Computed values

Q: What does DFT-HSE06 give for n = 3 Ruddlesden–Popper Sr4Ti3O10?
A: The computed bandgap energy is 3.29 eV.
In the lab, Sr4Ti3O10 (I4/mmm) shows a band gap of 3.39 eV (film, 49.3 nm, in the basal plane, ellipsometry and reflectivity).

Q: What does DD-r2SCANH give for ditantalum pentoxide (#12) (under uniaxial strain of +2.4% in the [001] direction, other dimensions fixed)?
A: The computed bandgap energy is 5.99 eV.
In experiments on Ta2O5 (phase not stated), the band gap is 4.0 eV (n-type).

Q: What does HSE06+D3(BJ) give for Zn2Sc2S2Se3 (P-3m1)?
A: The computed bandgap energy is 1.29 eV.

Q: What does r2SCAN+SOC give for Cs2TaCl4I2 (#139)?
A: The computed bandgap energy is 0.00 eV.

Q: What does DFT-HSE06 give for Pb2Sn2MgS5 (#160)?
A: The computed bandgap energy is 0.30 eV.

Q: What does HSE12 give for NiAgAs (F-43m)?
A: The computed bandgap energy is 0.00 eV.

Q: What does HSEsol give for PbCdSnTe3 (#156) ((0001)-plane biaxial strain: +3.6%, cell clamped out of plane)?
A: The computed bandgap energy is 0.68 eV.

Task: estimate the DFT-HSE06 result for Sr5Se2S2Te (#71).
Answer: computed bandgap energy 2.84 eV

Q: What does GAM give for InGa4N4Sb (#8)?
A: The computed bandgap energy is 0.00 eV.

Task: estimate the PBEsol+SOC result for Sr2IrCoSi2 (#115).
Answer: computed bandgap energy 0.00 eV

Q: What does DFT-HSE06 give for wolfram (#227) (+0.75% (001) biaxial strain)?
A: The computed bandgap energy is 0.00 eV.
As measured, unstrained W (Im-3m) has a band gap of 0 eV (a metal, no gap).

Task: estimate the HSEsol result for CAl4Cl6O (#160).
Answer: computed bandgap energy 3.27 eV

Task: estimate the DFT-HSE06 result for TiTa2Mo (P4/mmm).
Answer: computed bandgap energy 0.00 eV

Q: What does DFT-HSE06 give for ScHfAu4Si2 (#38) (-2.4% (001) biaxial strain)?
A: The computed bandgap energy is 0.00 eV.

Task: estimate the DFT-HSE06 result for Hf6CoSe2 (#189).
Answer: computed bandgap energy 0.00 eV

Q: What does DFT-HSE06 give for Hf2IrPtCu2Al2 (#115)?
A: The computed bandgap energy is 0.00 eV.

Task: estimate the DFT-HSE06 result for CuRu4Ni3 (#10).
Answer: computed bandgap energy 0.00 eV

Q: What does r2SCAN+rVV10 give for CoPt3Ni4 (#12)?
A: The computed bandgap energy is 0.00 eV.

Q: What does DFT-HSE06 give for BeCu2PbTe4 (#82)?
A: The computed bandgap energy is 0.00 eV.

Q: What does DFT-HSE06 give for Pd2AuCuSn4 (#162)?
A: The computed bandgap energy is 0.00 eV.

Q: What does RS-DDH give for CsIBr6 (#2)?
A: The computed bandgap energy is 3.28 eV.

Task: estimate the LDA (VWN) result for K2NaYCl6 (#148) (+3% (0001) biaxial strain).
Answer: computed bandgap energy 4.77 eV

Task: estimate the DFT-HSE06 result for Ca2Ir3Sn (#166).
Answer: computed bandgap energy 0.00 eV

Task: estimate the HSE12s result for S (Pm-3m) (at 1.5 GPa).
Answer: computed bandgap energy 0.00 eV
Experimentally, S (Fddd) at ambient pressure has a band gap of 2.5 eV.